Computed values

Within SevenNet-0 (machine-learned potential), ordered Al0.25Ga0.75N [Pmm2] (remark: without LO-TO splitting) is found to have a top optical phonon of 676 cm⁻¹.
BaNbNO2 [P4mm] was studied in GGA-PBEsol (remark: without LO-TO splitting), where its top optical phonon equals 751 cm⁻¹.
KAg2PSe4 [I-42m] (on the lattice of KAg2PS4) was studied in PET-OMat-S+D3(BJ) (machine-learned potential) (remark: without LO-TO splitting), where its top optical phonon equals 452 cm⁻¹.
Within PET-OMat-S (machine-learned potential), Li4Pd4Ge [I4/mmm] (remark: without LO-TO splitting) is found to have a top optical phonon of 417 cm⁻¹.
LiK2BiI6 [R3] was studied in GGA-PBEsol (remark: without LO-TO splitting), where its top optical phonon equals 182 cm⁻¹.
Within GGA-PBEsol, LaGd2In3 [P4/mmm] (remark: without LO-TO splitting) is found to have a top optical phonon of 128 cm⁻¹.
Within GGA-PBEsol, vacancy-ordered double perovskite Cs2PtI6 (remark: without LO-TO splitting) is found to have a top optical phonon of 181 cm⁻¹. Measurements on it find a highest zone-centre phonon of 180 cm⁻¹ (powder, far-infrared ATR-FTIR).
Cs2OsO2Br4 [C2/m] was studied in SevenNet-l3i5+D3(BJ) (machine-learned potential) (remark: without LO-TO splitting), where its top optical phonon equals 940 cm⁻¹.
Within GGA-PBEsol, Au2Ga2Se3Te [C2] (remark: without LO-TO splitting) is found to have a top optical phonon of 232 cm⁻¹.
MgSe [R3m] (+3% uniaxial strain along [1-100], other dimensions held) was studied in GGA-PBEsol (remark: without LO-TO splitting), where its top optical phonon equals 296 cm⁻¹.
Within r²SCAN, MgGeAs2 [I-42d] (at 4.5 GPa) (remark: without LO-TO splitting) is found to have a top optical phonon of 322 cm⁻¹.
Pt2Mo-type VNi2 [Immm] (+3% uniaxial strain along [001]) was studied in r²SCAN (remark: without LO-TO splitting), where its top optical phonon equals 275 cm⁻¹.
CrB-type ScSi (-3% uniaxial strain along [010], other dimensions held) was studied in GAM (remark: without LO-TO splitting), where its top optical phonon equals 493 cm⁻¹.
CdPbGeO4 [Pmc21] (+0.8% biaxial strain in the (100) plane) was studied in MACE-MPA-0 (machine-learned potential) (remark: without LO-TO splitting), where its top optical phonon equals 460 cm⁻¹.
Within r2SCAN+D3(BJ), In3GaSe3S [R3m] (at 2 GPa) (remark: without LO-TO splitting) is found to have a top optical phonon of 288 cm⁻¹.
Ta2W3Ti2 [R-3m] was studied in GGA-PBEsol (remark: without LO-TO splitting), where its top optical phonon equals 248 cm⁻¹.